How well do first-principles methods describe LaCd3P3 (P63/mmc)?

### Band gap
| source | value | notes |
|---|---|---|
| measured | 0.73 eV | hexagonal ScAl3C3-type, powder, diffuse reflectance |
| r²SCAN+rVV10 | 0.80 eV | calculated |
| r²SCAN | 0.86 eV | calculated |
| HSE | 1.13 eV | calculated |